Calculated properties

| crystal | symmetry | case | theory | remark | result | lab value |
|---|---|---|---|---|---|---|
| HgCd3Se2Te2 | No. 35 | - | r²SCAN | - | a 8.999 Å; lattice constant b 9.002 Å; c 6.332 Å | - |
| Mg2Ca6O | No. 225 | - | MS0 | - | density of electronic states g(E) within roughly 0.4 eV on either side of the Fermi level 0.635 states/eV per atom | - |
| Ag2PtMg6(10-11) | No. 164 | 14.7 Å thick film | WC | - | WF 2.85 eV | - |
| Ga2Sc6O | No. 225 | - | LDA | - | density of electronic states g(E) within roughly 0.4 eV on either side of the Fermi level 0.992 states/eV per atom | - |
| SnNiCuAg(10-10) | No. 166 | 3.8 Å thick film | LDA | - | density of electronic states g(E) within roughly 0.2 eV on either side of the Fermi level 0.534 states/eV per atom | - |
| kesterite ZnCu2GeS4 | No. 82 | silicon-on-germanium substitution (Si(Ge)), 1 in every 4 substituted | HSE06 | - | calculated max. energy gap near E_F 2.118 eV; calculated gap between the highest occupied and lowest unoccupied levels 2.118 eV | undoped ZnCu2GeS4 (I-4): band gap 2.25 eV (single crystal, spectroscopic ellipsometry at room temperature) |
| Nb2ZrHfS8 | No. 12 | neutral niobium-on-sulfur antisite defect (Nb(S)) (site 4 of 4), 24-site supercell, all Δμ = 0 relative to the elemental phases | rVV10 | - | formation enthalpy 3.20 eV | - |
| CuMg2As2O8(001) | No. 2 | 18.6 Å thick film | r²SCAN | - | γ_surf 0.53 J m⁻² | - |
| KAsH | No. 1 | - | AM05 | - | calculated band gap 1.40 eV | - |
| Fr5Br4I(100) | No. 71 | 7.9 Å thick film | HSEsol | - | calculated band gap 4.06 eV | - |
| HCdOF | Pmn21 | (010) surface, 11.0 Å film | HSE06 | - | γ_surf 0.32 J m⁻² | - |
| Al3GaAs4 | No. 121 | cadmium-on-aluminum substitution (Cd(Al)) (site 1 of 2), 1 in every 12 substituted | r²SCAN | - | substitutional energy 1.69 eV | - |
| TiZr3B2 | No. 8 | - | PBEsol | - | bulk modulus 134 GPa | - |
| Sn2Mn2Ba | No. 139 | neutral barium vacancy (V(Ba)), 25-atom supercell | LDA | - | density of electronic states g(E) within roughly 0.4 eV on either side of the Fermi level 0.628 states/eV per atom; net spin magnetization integrated over the cell 0.001 μB; largest single-site spin moment (m_max) 3.316 μB | - |
| In3GaAs2Sb2 | Pmm2 | Pb substituting for In (site 2 of 2), 1 in 12 | LDA | - | calculated gap between the highest occupied and lowest unoccupied levels 0.000 eV | - |
| AgNbSe3 | Cmcm | (100) surface, 3.5 Å film | GAM | - | conduction band minimum below the vacuum level 4.83 eV | - |
| Nb3TaO8(001) | No. 71 | 10.5 Å thick film | MACE-MPA-0 (machine-learned potential) | - | γ_surf 0.99 J m⁻² | - |
| CaV2O6 | C2/m | - | HISS | - | calculated max. energy gap near E_F 5.272 eV; calculated gap between the highest occupied and lowest unoccupied levels 5.272 eV | - |
| KRb2OCl(110) | No. 63 | 11.8 Å thick film | r²SCAN | - | γ_surf 0.29 J m⁻² | - |
| MgY3Ir2 | P4/mmm | - | OFR2 | doubtful: it includes the strain energy of another functional's geometry | formation energy from the elements -0.62 eV atom⁻¹ | - |
| WAg2Se4 | No. 121 | - | HSE06 | - | calculated minimum direct band gap 2.011 eV; harmonic mean of the directional hole effective masses 0.660 mₑ | - |
| anatase (TiO2) | - | (101) surface, 7.0 Å thick film | PBEsol+DMFT | - | maximum PM-phase persistent d-shell moment 0.031 μB; largest instantaneous d-shell magnetic moment 1.188 μB | - |
| PtSn2TiSe8 | No. 10 | neutral platinum-on-selenium antisite defect (Pt(Se)) (next to 2 Sn and 1 Ti), 24-site supercell, all Δμ = 0 relative to the elemental phases | r2SCAN+rVV10+SOC | doubtful: it includes the strain energy of another functional's geometry | formation enthalpy 1.19 eV | - |
| AlNiRu2Ti2 | No. 156 | - | r2SCAN+rVV10 | - | density of electronic states g(E) within roughly 0.4 eV on either side of the Fermi level 0.720 states/eV per atom | - |
| TiPt2S2Se4 | P-3m1 | neutral S vacancy, 36-atom cell | r²SCAN | - | density of electronic states g(E) within roughly 0.4 eV on either side of the Fermi level 0.317 states/eV per atom | - |
| PdRuAs | No. 216 | neutral palladium vacancy (V(Pd)), 48-site supercell, all Δμ = 0 relative to the elemental phases | r²SCAN | - | formation enthalpy 1.04 eV | - |
| In4NP2As | No. 1 | lead-on-indium substitution (Pb(In)) (site 3 of 4), 1 in every 16 substituted | mBEEF | doubtful: it includes the strain energy of another functional's geometry | substitutional energy 0.91 eV | - |
| GaNi2AgF8 | No. 65 | neutral gallium-on-nickel antisite defect (Ga(Ni)), 24-atom supercell | PBEsol+DMFT | - | maximum PM-phase persistent d-shell moment 1.967 μB; largest instantaneous d-shell magnetic moment 1.976 μB | - |
| Ga3Zn4Sr2Ge | No. 21 | neutral zinc-on-gallium antisite defect (Zn(Ga)) (5-fold site), 30-atom supercell | r²SCAN | - | density of electronic states g(E) within roughly 0.4 eV on either side of the Fermi level 0.356 states/eV per atom | - |
| NiPtV6 | No. 200 | neutral nickel-on-vanadium antisite defect (Ni(V)), 32-site supercell, all Δμ = 0 relative to the elemental phases | vdW-DF2 | doubtful: it includes the strain energy of another functional's geometry | formation enthalpy -0.07 eV | - |
| Ti2IrSi2 | C2/m | (010) surface, 5.8 Å film | r2SCAN+SOC | - | density of electronic states g(E) within roughly 0.2 eV on either side of the Fermi level 0.959 states/eV per atom | - |
| InB3N4 | No. 156 | neutral nitrogen vacancy (V(N)) (site 1 of 4), 32-site supercell, all Δμ = 0 relative to the elemental phases | r2SCAN+D4 | - | formation enthalpy -1.65 eV | - |